DFT results

Compound  Symmetry  System  measured  Theory  V/N [Å3/atom]
Zn2Rh3Sc3Mg  Amm2  -  -  DFT-r2SCAN  17.2
Ga8Pt6Si  R-3  -  -  PET-MAD-S 1.6 (machine-learned potential)  16.3
LaFe2Ge  P63/mmc  -  -  MACE-MPA-0 (machine-learned potential)  19.2
ZnCaSiGeN4  I-4  ε_biax = +1% in the (001) plane  -  PET-OMAD-S+D3(BJ) (machine-learned potential)  11.5
C6H4F4Br2P2  P-1  -  -  rVV10  15.2
ordered Zn0.5Mg0.5Se  Cm  Cm site ordering  -  DFT-HSE06  24.7
Sc3Sn  Pm-3m  -  -  DFT-HSE06  23.1
Mg4RbSb3  P4/mmm  -  -  DFT-PBEsol  30.4
Mo3Ti2Zr2N7  R3m  -  -  PET-OMat-S (machine-learned potential)  10.5
BaCd2P2  P-3m1  +1.5% biaxial strain in the (11-20) plane  -  DFT-PBEsol  25.3
GaNi8Ca3  R3m  at 5 GPa  -  SOGGA  13.3
FeV  Imma  -  FeV (Pm-3m): volume = 12.32 Å³/atom (diffraction)  PET-OMat-S (machine-learned potential)  11.9